Computed values

| Compound | Symmetry | Case | experiment | Functional | Remark | Result |
|---|---|---|---|---|---|---|
| orthorhombic MnGdCsSe3 | Cmcm, No. 63 | Sb_Se center (next to 2 Mn), 1 in 18 | - | DFT-PBEsol | not the ground state | total magnetic moment per cell 71 μB; largest on-site spin moment 7.018 μB |
| rhombohedral IrRuMo3W3 | R3, No. 146 | - | - | DFT-r2SCAN | - | density of states N(E) averaged over approximately E_F ± 0.4 eV 0.960 states/eV per atom |
| double perovskite CaHe2ZrF6 | - | - | - | DFT-HSE06 | - | lattice parameter a 8.562 Å; mass per unit volume 2.681 g/cc; average distance from each atom to its closest neighbor 2.240 Å; shortest interatomic distance 2.011 Å |
| rhombohedral Mo2S2SeTe | R3m, No. 160 | neutral Te_Se center, 24-atom cell | - | r2SCANh | - | calculated largest gap near E_F 1.042 eV; calculated E_LUMO − E_HOMO 1.042 eV |
| rhombohedral Sc8PTe3S3 | R-3m, No. 166 | neutral V_Sc center (next to 3 S), 30-atom cell, from the pure elements | - | DFT-PBEsol | - | formation enthalpy 1.53 eV |
| monoclinic Zn2Pd3Pt2(100) surface | C2/m, No. 12 | 13.1 Å film | - | r2SCAN+SOC | - | work function φ 4.77 eV |
| cubic Ti4P3 | I-43d, No. 220 | S_P center, 1 in 12 | - | DFT-PBEsol | - | density of states N(E) averaged over approximately E_F ± 0.4 eV 0.715 states/eV per atom |
| cubic ReSrF6(001) surface | Fm-3m, No. 225 | 13.0 Å film | - | DFT (LDA) | - | calculated electronic band gap 0.74 eV |
| orthorhombic ZnYCsSe3 | Cmcm, No. 63 | Bi_Se center (4-fold site), 1 in 18 | undoped ZnYCsSe3 (orthorhombic, Cmcm): band gap = 2.41 eV (single crystal, (010) face) | DFT-HSE06 | - | calculated largest gap near E_F 2.290 eV; calculated E_LUMO − E_HOMO 0.000 eV |
| hexagonal In2Rh | P-62m, No. 189 | - | - | DFT-PBEsol | without LO-TO splitting | highest optical phonon frequency at Γ 194 cm^-1 |
| orthorhombic Ag5Au2Pd | Pbam, No. 55 | neutral Pd_Au center, 32-atom cell | - | DFT-r2SCAN | - | average nearest-neighbor outward relaxation at the defect site -0.018 Å; maximum displacement of a host atom from its unrelaxed position 0.041 Å |
| In3AlPAs3 | Pm | Pb substituting for Al, 1 in 4 | - | PET-OMat-S (machine-learned potential) | - | substitution energy E_sub 1.37 eV |
| HfPdNiAl | P63mc | Cu substituting for Ni, 1 in 8 | - | HISS | - | density of states N(E) averaged over approximately E_F ± 0.4 eV 0.364 states/eV per atom |
| monoclinic In5GeSe3S | Cm, No. 8 | - | - | DFT-r2SCAN | - | calculated electronic band gap 0.00 eV |
| PdAu2Zn2 | R-3m | neutral Au-on-Zn antisite, 35-atom cell | - | DFT-r2SCAN | - | average nearest-neighbor outward relaxation at the defect site 0.027 Å; maximum displacement of a host atom from its unrelaxed position 0.264 Å |
| CoGa2S4 | I-4 | - | - | DFT (LDA) | - | largest on-site spin moment 2.087 μB |
| orthorhombic Mg2Pb2SnSe2Te3 | Imm2, No. 44 | - | - | DFT-HSE06 | - | average distance d_avg from Sn to the 6 nearest atoms 3.100 Å |
| orthorhombic In3AlPAsSb2 | Amm2, No. 38 | - | - | r2SCAN+rVV10 | doubtful: it includes the strain energy of another functional's geometry | excess enthalpy over a mechanical mixture of Amm2 Al4PAsSb2 and Amm2 In4PAsSb2 18.39 meV atom⁻¹ |
| rhombohedral ZnCu6(10-11) surface | R-3, No. 148 | 4.2 Å film | - | r2SCAN+D3(BJ) | - | surface energy per unit area 2.34 J m-2 |
| orthorhombic ordered Sr0.5Ca1.5Ge(110) surface | Pmc21, No. 26 | 8.5 Å film | - | DFT-r2SCAN | - | ionization potential (IP) 2.51 eV |
| triclinic CoAuF6 | P-1, No. 2 | 2D sheet, 3 layers | - | DFT-HSE06 | - | largest on-site spin moment 3.175 μB |
| monoclinic vanadium trichloride | C2/m, No. 12 | 2D sheet, 1 layer | VCl3 (R-3): band gap = 2.08 eV (film, 1 layer, 4.3 K, scanning tunnelling spectroscopy) | HSE06+D3(BJ) | doubtful | calculated electronic band gap 2.58 eV |
| monoclinic KRbSb2S4 | C2, No. 5 | - | - | AM05 | - | calculated electronic band gap 1.75 eV |
| monoclinic Ga6ZnCa2 | C2/m, No. 12 | - | - | MACE-MPA-0 (machine-learned potential) | - | atomic volume 20.0 Å³ per atom |
| triclinic RbCN5O2 | P1, No. 1 | Si_N center (site 4 of 5), 1 in 20 | - | DFT-r2SCAN | - | substitution energy E_sub -2.86 eV |
| monoclinic Zr2HfBa2O8 | C2/m, No. 12 | - | - | DFT-PBEsol | - | heat of formation -3.41 eV atom⁻¹ |
| hexagonal GaInSeTe | P63mc, No. 186 | 2D sheet, 1 layer | - | PET-MAD-S 1.6+D3(BJ) (machine-learned potential) | - | heat of formation -0.48 eV atom⁻¹ |
| A15 Mo3Ge | Pm-3n, No. 223 | - | - | r2SCAN+SOC | - | density of states N(E) averaged over approximately E_F ± 0.4 eV 0.482 states/eV per atom |
| tetragonal La4Ca3 | I4/mmm, No. 139 | - | - | DFT-r2SCAN | - | lattice parameter a 3.813 Å; lattice constant c 38.45 Å; mass per unit volume 4.014 g/cc; average distance from each atom to its closest neighbor 3.710 Å; shortest interatomic distance 3.632 Å |
| cubic ZnCu5O8 | F-43m, No. 216 | neutral Zn_Cu center (6-fold site), 28-atom cell | - | DFT-HSE06 | - | density of states N(E) averaged over approximately E_F ± 0.4 eV 0.054 states/eV per atom; spin polarization near the Fermi level -84.81 %; total magnetic moment per cell 17 μB; largest on-site spin moment 1.094 μB |
| tetragonal Pd2Pt9Sb | P4/mmm, No. 123 | Au_Pd center, 1 in 8 | - | r2SCAN+rVV10+SOC | doubtful: it includes the strain energy of another functional's geometry | substitution energy E_sub 0.33 eV |
| La4Cu4O4SSe3 | P4mm | neutral Cu vacancy, 32-atom cell | - | DFT-HSE06 | - | calculated largest gap near E_F 2.735 eV; calculated E_LUMO − E_HOMO 0.000 eV |